DFT results

zinc-blende ZnSe (F-43m, cubic), uniaxially strained by +1.5% along [110] / LDA+U / minimum optical phonon frequency ω_min at the Γ point (imaginary modes negative) 216.5 cm⁻¹ / average ε_∞ 6.985 / long-wavelength index of refraction (isotropic average) 2.643; vs experiment: unstrained ZnSe (F-43m): electronic permittivity 6.2, refractive index 2.41 (infrared)
orthorhombic Zr3Mo (Immm, orthorhombic) / r2SCAN meta-GGA / minimum optical phonon frequency ω_min at the Γ point (imaginary modes negative) -51.53 cm⁻¹